Simulation summary

Formula; Space group; System; Theory; Remark; Result; experimental value
PtB; P-3m1; -; GGA-PBEsol; -; resistivity times mean free path, ρλ (along c) 90.49 10⁻¹⁶ Ω m²; -
MoPt2; No. 71; -0.8% isotropic strain within the (100) plane; r2SCAN meta-GGA; without LO-TO splitting; highest zone-center phonon frequency 188 cm-1; -
NbWGe2Si2; No. 99; -; PET-OMAD-S (machine-learned potential); -; formation energy -0.35 eV/atom; -
K2TiRuO6; No. 225; -; WC; -; formation energy -1.89 eV/atom; -
RbNa2BiBr6; No. 146; -; GGA-PBEsol; -; elastic Debye temperature 113.1 K; -
N; No. 194; +3% strain applied along the [11-20] axis; DD-PBE0; -; theoretical band gap 14.49 eV; N2 (Pa-3): optical gap = 8.5 eV (film, 6 K, VUV absorption)
Ag2InBS4; No. 82; +2% isotropic strain within the (001) plane; r2SCAN meta-GGA; -; "energy relative to the unstrained cell 3.160 meV/atom; mean in-plane stress, positive in tension 1.234 GPa"; -
WNi2; No. 71; +1% isotropic strain within the (001) plane; optB88-vdW; -; "density of states within about 0.2 eV of the Fermi level 0.614 states/eV per atom; mean Fermi velocity 4.227 10⁵ m/s"; -
Zr4CN3; No. 166; -; DFT-LDA; -; density of states within about 0.2 eV of the Fermi level 0.305 states/eV per atom; -
zincblende ZnSe; -; under +3.6% shear between [110] and [001]; PET-OMat-S (machine-learned potential); -; "energy relative to the unstrained cell 3.680 meV/atom; shear stress 1.371 GPa"; -
CsYZnSe3; No. 63; -; HSE06 hybrid DFT; -; volume 30.9 Å³/atom; volume = 29.82 Å³/atom (153 K, diffraction)
Cu2GeTe3; No. 44; -; PET-OMAD-S (machine-learned potential); -; bulk modulus 55 GPa; -
LaPtSn; P-6m2; -; rev-vdW-DF2; -; density of states within about 0.4 eV of the Fermi level 0.549 states/eV per atom; -
Be2PbZnTe4; No. 156; -; DFT-LDA; -; mean electron effective mass 0.49 m_e; -
CaVO3; No. 161; at the lattice parameters of CaNbO3; HSE12; -; net magnetic moment 0.20 μB/atom; -
PtClBr3; Cc; -; r2SCAN+D3(BJ); -; hole mass (harmonic mean over directions) 1.755 m_e; -